* Ag-Cd compound AgCd (Pm-3m): GGA-PBEsol cell volume per atom 18.2 Å³ per atom; vs expt.: volume = 18.46 Å³/atom (diffraction)
* Zr-Ni compound Zr2Ni (I4/mcm), at 6 GPa: GGA-PBEsol unit cell dimension a 6.342 Å, length of lattice vector c 5.057 Å, crystal density 7.874 g/cm³, avg. NN distance rNN 2.637 Å, shortest center-to-vertex distance in the Zr coordination polyhedron 2.692 Å, largest Zr–ligand distance in the first coordination shell 3.361 Å; vs expt.: Zr2Ni (CuAl2 (C16) type, I4/mcm) at ambient pressure: a = 6.483, c = 5.267 Å (298 K); Zr2Ni (I4/mcm) at ambient pressure: density = 7.234 g/cm³ (single crystal, 293 K)
* lanthanum iron boride LaFe4B4 (P42/n): GGA-PBE net magnetization 0.04 μB per atom
* tungsten tin oxide WSn3O8 (Pmmm), +0.5% biaxial strain in the (100) plane: GGA-PBEsol cell volume per atom 12.3 Å³ per atom
* PbGeSTe (R3m): PET-OMat-S (machine-learned potential) E_form -0.29 eV/atom
* lead cadmium sulfide PbCdS2 (R-3m), on the lattice of PbCdSe2: GGA-PBEsol orientationally averaged effective hole mass (harmonic average) 0.560 m_0
* silver gold fluoride AgAuF4 (I4/mcm), -2% biaxial strain in the (001) plane: vdW-DF-cx cell volume per atom 14.5 Å³ per atom; vs expt.: unstrained AgAuF4 (I4/mcm): volume = 15.12 Å³/atom (diffraction)
* aluminum niobium oxide AlNbO4 (P21/c): MACE-MPA-0 (machine-learned potential) G_VRH 97.79 GPa, VRH-averaged elastic modulus E 259.5 GPa, VRH Poisson's ratio 0.327, longitudinal acoustic velocity (polycrystalline average) 8.496 km/s, S-wave velocity of the polycrystalline material 4.308 km/s, Debye temperature from elastic constants 675.0 K
* ZrCl4 (P2/c): HSE computed minimum direct energy gap 4.878 eV
* BiTaTe4 (P-6m2): PBE+D3(BJ) E_form -0.09 eV/atom
* wurtzite GaAs, -1.5% uniaxial strain along [11-20]: LDA lowest Γ-point phonon frequency excluding acoustic modes (imaginary reported as negative) 53.15 cm-1
* wurtzite GaP: GGA-PBE (remark: without LO-TO splitting) highest optical phonon frequency at Γ 354 cm-1; vs expt.: GaP (zinc blende, F-43m): highest zone-centre phonon = 367 cm⁻¹ (Raman spectroscopy)